Computed values

Q: What does PBE give for a neutral Ru vacancy in TaRuN (P4/nmm) (24-atom cell)?
A: The average DOS within approximately ±0.4 eV of the Fermi level is 0.586 states/eV per atom.

Task: estimate the PBE result for AgCuIn$_4$ (#97) (remark: without LO-TO splitting).
Answer: highest-frequency Γ mode without LO–TO splitting 159 cm⁻¹

Task: estimate the GFN1-xTB (tight binding) result for MoNbReS$_8$W (#25) (remark: doubtful: it relaxed to a cell whose proportions differ from the given one's by over 8%).
Answer: average DOS within approximately ±0.4 eV of the Fermi level 0.508 states/eV per atom, maximum zone-centre phonon frequency ω$_{max}$ of the modelled cell 399.0 cm⁻¹ and E$_{mix}$ (ref. W$_2$MoReS$_8$ and Nb$_2$MoReS$_8$, both Pmm2) -5.191 meV/atom

Experimentally, CdCl2 (R-3m) has a band gap of 6.4 eV (single crystal, near-normal-incidence reflectance).
Q: What does LDA (VWN) give for CdCl$_2$ (#166)?
A: The calculated band-gap energy is 3.1 eV.

Q: What does PBEsol give for RuNiGeSi (P21)?
A: The V/N is 13 Å³/atom.

Q: What does SCAN give for copper-site zinc (Zn$_{Cu}$) in AgAl$_6$Cu (#47) (1 out of 4) (remark: doubtful: it includes the strain energy of another functional's geometry)?
A: The ΔE$_{sub}$ is 0.4 eV.

Q: What does SCAN give for hexagonal Laves phase CaMg$_2$?
A: The average DOS within approximately ±0.4 eV of the Fermi level is 0.620 states/eV per atom.

Task: estimate the PBEsol result for Hf2CSn MAX phase (P63/mmc).
Answer: average DOS within approximately ±0.4 eV of the Fermi level 0.352 states/eV per atom

Q: What does r2SCAN give for Ga2Al3Sb5 (Imm2)?
A: The V/N is 29 Å³/atom.

Task: estimate the LDA result for a sheet of WSe2.
Answer: E$_{vac}$ − E$_{CBM}$ 3.7 eV

Q: What does PBE+D3(BJ) give for the (010) surface of InGa3P4 (Cm) (9.8 Å film)?
A: The valence band maximum below the vacuum level is 5.3 eV.

Q: What does PBEsol give for the (001) surface plane of C$_3$Hf$_2$Ta (#139) (20.4 Å slab)?
A: The mean nearest-neighbour (NN) spacing is 2.226 angstrom, the vertical distance between the film's topmost and bottommost nuclei is 18.13 angstrom and the closest atom–atom distance is 2.171 angstrom.